## Ga₃PdCa₂ [Cm]
r²SCAN results
shear modulus G: 34 GPa
elastic modulus (E): 88 GPa

## OsV₂C [P6₃/mmc]
r²SCAN results
shear modulus G: 144 GPa
elastic modulus (E): 373 GPa

## ZnNa₂Si₂O₆ [Fdd2]
r²SCAN results
shear modulus G: 36 GPa
elastic modulus (E): 91 GPa

## PtEr [Pnma]
r²SCAN results
shear modulus G: 38 GPa
elastic modulus (E): 103 GPa

## Ir2BeAl [Fm-3m]
r²SCAN results
shear modulus G: 137 GPa
elastic modulus (E): 349 GPa

## rock-salt PbSe
r2SCAN+rVV10 results
shear modulus G: 31 GPa
elastic modulus (E): 77 GPa
experiment: shear modulus = 26.2 GPa (isotropic average of measured elastic constants), Young's modulus = 64.3 GPa (polycrystal, resonant ultrasound spectroscopy)

## Sc₁₀Se₁₉ [P4₂/n]
r2SCAN+rVV10 results
shear modulus G: 43 GPa
elastic modulus (E): 111 GPa

## Ti₃ScN₄ [Cmmm]
r²SCAN results
shear modulus G: 194 GPa
elastic modulus (E): 471 GPa